Computed values

formula & symmetry & system & theory & remark & result & experimental value \\
\hline
PdLi2C2 & P-3m1 & - & r2SCAN & - & cell volume per atom 13.2 Å³ per atom & - \\
Ir3FeMn4 & P4/mmm & - & r2SCAN & the magnetic order is undecided & net magnetization 0.33 Bohr magnetons per atom & - \\
MnCuLiS2 & P4_222 & - & r2SCAN & - & density 3.62 g cm⁻³; energy relative to the most stable decomposition products 71 meV/atom; E_coh per atom 3.82 eV/atom & - \\
m-gallium telluride & - & - & r²SCAN+D4 & - & cell volume per atom 30.7 Å³ per atom & volume 29.94 Å³/atom (diffraction) \\
ZnOs & P-6m2 & - & r2SCAN & - & density 15.33 g cm⁻³; E_coh per atom 4.58 eV/atom; electronic density of states at the Fermi level N(EF) 0.68 per eV per atom & - \\
Co3FeP4 & Pmc2_1 & - & r2SCAN & - & cell volume per atom 11.2 Å³ per atom & - \\
NaSnBi & P63mc & no spin & r2SCAN & - & cell volume per atom 33.4 Å³ per atom & - \\
Pt2LaSi & Amm2 & - & r2SCAN & - & net magnetization 0.00 Bohr magnetons per atom & - \\
CoMoO6H6 & P2_1 & - & r²SCAN+U+rVV10 & - & ΔHf -1.31 eV/atom & - \\
Ti2MnZnO6 & R3 & - & HSE06 & - & calculated Eg 3.11 eV & - \\
Be2ScGe2 & P-3m1 & - & r2SCAN & - & ΔHf -0.26 eV/atom & - \\
SiH2F2·H2O & P21 & - & r²SCAN+D4 & - & density 1.66 g cm⁻³ & - \\
InPdSrF & P4/nmm & - & r2SCAN & - & cell volume per atom 21.6 Å³ per atom & - \\
Al4MgC4 & R-3m & - & HSE06 & - & ΔHf 0.08 eV/atom & - \\
ScOF & Cmcm & - & r²SCAN+D4 & - & density 3.12 g cm⁻³; energy relative to the most stable decomposition products 118 meV/atom & - \\
Fe2TlNaO6 & Pmn2_1 & - & r²SCAN+U & - & cell volume per atom 10.6 Å³ per atom & - \\
La3SiCl2 & Immm & spin-unpolarized & r2SCAN & - & shear modulus 21.8 GPa; modulus of elasticity in tension 57.8 GPa & - \\
LiBiMo2O8 & I-4 & - & r²SCAN+rVV10 & - & calculated Eg 2.67 eV & - \\
SnCl2 (stannous chloride) & Pmc2_1 & - & r²SCAN+rVV10 & - & density 3.70 g cm⁻³; E_coh per atom 3.15 eV/atom & SnCl2 (Pnma): cohesive energy 3.13 eV per atom (heats of formation); SnCl2 (orthorhombic, Pnma): density 3.95 g/cm³ (298 K) \\
HgSrSe2 & Pmc2_1 & - & r²SCAN+rVV10 & - & ΔHf -1.30 eV/atom & - \\
ScVCl6 & C2/c & - & r²SCAN+U+rVV10 & - & density 2.63 g cm⁻³; energy relative to the most stable decomposition products 8 meV/atom & - \\
AlLi2B & F-43m & - & r2SCAN & - & shear modulus 74 GPa; modulus of elasticity in tension 169 GPa & - \\
Fe9Y2Si8 & R-3m & - & r2SCAN & - & density 5.95 g cm⁻³; E_coh per atom 5.01 eV/atom; electronic density of states at the Fermi level N(EF) 0.49 per eV per atom & - \\
Ni4PdPt & C2/m & - & r2SCAN & - & ΔHf -0.03 eV/atom & - \\
Bi2Po3 & R-3m & - & rev-vdW-DF2 & - & density 9.36 g cm⁻³; electronic density of states at the Fermi level N(EF) 0.00 per eV per atom & - \\
VMn2O4 & C2/c & - & r²SCAN+U & - & calculated minimum direct band gap 1.15 eV & - \\
RuMnBr5 & C2/m & - & r²SCAN+U+rVV10 & - & density 4.92 g cm⁻³; energy relative to the most stable decomposition products 26 meV/atom & - \\
Cu3O4 & Cmmm & - & r²SCAN+rVV10 & - & density 5.35 g cm⁻³; energy relative to the most stable decomposition products 87 meV/atom; E_coh per atom 4.02 eV/atom; electronic density of states at the Fermi level N(EF) 0.25 per eV per atom & - \\
Cu2ScYLi & P4_2/mnm & spin-unpolarized & r2SCAN & - & cell volume per atom 19.4 Å³ per atom & - \\
CaCoB & P4/nmm & - & r²SCAN+rVV10 & - & ΔHf -0.30 eV/atom & - \\
Mo7P & Pm-3 & - & PBE & - & cell volume per atom 15.3 Å³ per atom & - \\
SrFeZn2H8 & P-3m1 & - & r2SCAN & - & density 4.46 g cm⁻³; energy relative to the most stable decomposition products 37 meV/atom; E_coh per atom 2.53 eV/atom & - \\